DFT results

With PET-OMat-S (machine-learned potential), we obtain for Ba2In2O5 (Ima2) (+1% uniaxial strain along [100]) a V/N of 17.8 Å³/atom. In the lab, unstrained Ba2In2O5 (Ima2) shows a volume of 16.97 Å³/atom (diffraction). With DFT (LDA), we obtain for TiZrBa2O6 (Fm-3m) (under uniaxial strain of +1% in the [001] direction) a V/N of 13.3 Å³/atom. Calculations on ordered TiSi0.5Ge0.5 (Pmma) (ε_biax = +1% in the (010) plane) with SCAN yield a V/N of 17.4 Å³/atom. With MACE-MPA-0 (machine-learned potential), we obtain for Zr2ScKO6 (Amm2) a V/N of 14.8 Å³/atom. With DFT-PBEsol, we obtain for T′-La2PdO4 (I4/mmm) a V/N of 14.5 Å³/atom. Experiment gives it a volume of 14.82 Å³/atom (diffraction). With SevenNet-l3i5 (machine-learned potential), we obtain for ordered Ge1.5Si1.5N4 (P-6) a V/N of 11.6 Å³/atom. Calculations on vacancy-ordered double perovskite MoCs2Cl6 with SevenNet-l3i5 (machine-learned potential) yield a V/N of 32.9 Å³/atom. When it is measured, the volume is 29.58 Å³/atom (293 K, diffraction). Calculations on ordered InP0.5As0.5 (P-4m2) (ε_biax = +2% in the (100) plane) with GFN1-xTB (tight binding) yield a V/N of 27.8 Å³/atom.